{"formula": "Mg2 Ni3 Si1", "sg": "R-3m, rhombohedral", "case": "(10-17) surface plane, NM calculation", "xc": "r²SCAN", "E_vac − E_F [eV]": 3.92}
{"formula": "Co1 Mn3 Si4", "sg": "R3, rhombohedral", "xc": "r²SCAN+rVV10", "atomic volume [Å3/atom]": 11.4}
{"formula": "Nb3 O20 Ta1 V4", "sg": "Pm, monoclinic", "xc": "r²SCAN", "atomic volume [Å3/atom]": 16.5}
{"formula": "Sr3Pd2", "sg": "R-3", "xc": "r²SCAN", "atomic volume [Å3/atom]": 31.1}
{"formula": "Rb1 Sn3 Te4", "sg": "Cmmm, orthorhombic", "xc": "r²SCAN+rVV10", "E_f [eV atom⁻¹]": -0.41}
{"formula": "pyrochlore Lu2Sn2O7", "case": "neutral V_O defect", "xc": "r²SCANh", "ΔM_tot per vacancy [Bohr magnetons]": 0.00}
{"formula": "trirutile Fe2TeO6", "xc": "r²SCAN+U", "bulk modulus B [GPa]": 203}
{"formula": "Cu3 Ga8 Lu3", "sg": "Immm, orthorhombic", "xc": "r²SCAN", "atomic volume [Å3/atom]": 16.7}
{"formula": "Co2 I1 Mg2", "sg": "P63/mmc, hexagonal", "xc": "r²SCAN", "atomic volume [Å3/atom]": 20.3}
{"formula": "Ir1 Ni15 O48 Sr16", "sg": "P-1, triclinic", "xc": "r²SCAN+U", "remark": "the magnetic order is undecided", "maximum local magnetic moment [Bohr magnetons]": 0.56, "saturation magnetisation μ_0M_s [T]": 0.01, "energy change from FM to the most stable non-FM ordering [meV per magnetic atom]": 0.0}
{"formula": "B3 Fe5", "sg": "I4/mcm, tetragonal", "xc": "r²SCAN", "maximum local magnetic moment [Bohr magnetons]": 2.42, "saturation magnetisation μ_0M_s [T]": 1.88, "absolute spin polarisation at the Fermi level [%]": 21, "energy change from FM to the most stable non-FM ordering [meV per magnetic atom]": 102.8}
{"formula": "Pd4 Sb1 Si1", "sg": "Pnma, orthorhombic", "xc": "r²SCAN", "magnetization M [μ_B/atom]": 0.00}
{"formula": "Cu1 In6 Rb1", "sg": "P4/mmm, tetragonal", "case": "(001) surface plane", "xc": "RPBE", "remark": "relaxed again to a volume 11% larger than its try's", "hydrogen adsorption energy calculated with the RPBE functional [eV]": 0.01}
{"formula": "Ti3Re2Ga", "sg": "P4/mmm", "xc": "r²SCAN", "E_f [eV atom⁻¹]": -0.55}
{"formula": "HfTi3N2", "sg": "Amm2", "case": "(010) surface", "xc": "r²SCAN", "r2SCAN-calculated chlorine adsorption energy ΔE_Cl [eV]": -3.51}
{"formula": "Bi2 Br1 O4 Tb1", "sg": "P4/mmm, tetragonal", "measured": "volume 17.27 Å³/atom (diffraction)", "xc": "r²SCAN", "atomic volume [Å3/atom]": 17.5}
{"formula": "Ag2 O4 W1", "sg": "P-1, triclinic", "measured": "Ag2 O4 W1 (phase not stated): formation enthalpy -221.2 kcal/mol (298 K)", "xc": "r²SCAN", "E_f [eV atom⁻¹]": -1.42}
{"formula": "Cu2 O7 Sr4", "sg": "Cmmm, orthorhombic", "case": "(100) surface plane", "xc": "r²SCAN", "surface energy γ [J/m^2]": 0.64}
{"formula": "Cu15 Mo8 O32 Ti1", "sg": "P1, triclinic", "xc": "HSE06", "calculated smallest direct gap [eV]": 1.55}
{"formula": "Se1 V1", "sg": "P63/mmc, hexagonal", "xc": "r²SCAN, Reuss's bound at 300 K", "Reuss bulk modulus K_R at 300 K (r2SCAN) [GPa]": 80.3}
{"formula": "S2 Sb3 Te2", "sg": "C2/m, monoclinic", "xc": "r²SCAN+rVV10, with faces that a learned potential relaxed and DFT didn't", "energy of formation of a 5 nm nanocrystal based on surface slabs optimised with an ML potential instead of DFT [eV atom⁻¹]": -0.033}
{"formula": "Cd1 Cu1 Ga1 S3", "sg": "Cm, monoclinic", "case": "P_S defect", "xc": "the study of a defect (r²SCAN, along one configuration coordinate)", "full width at half-maximum (FWHM) of the defect-related PL band at 300 K [eV]": 0.20}
{"formula": "Ti6Ni2N", "sg": "C2/m", "xc": "r²SCAN", "remark": "+3.30 eV and +2.25 eV on other faces", "E_ads(H) − E_ads(N) (r2SCAN) [eV]": 1.849}
{"formula": "Fe6 Ga6 Mn1", "sg": "Immm, orthorhombic", "case": "neutral V_Fe defect, Fe-rich growth conditions", "xc": "r²SCAN", "energy of formation [eV]": 1.77}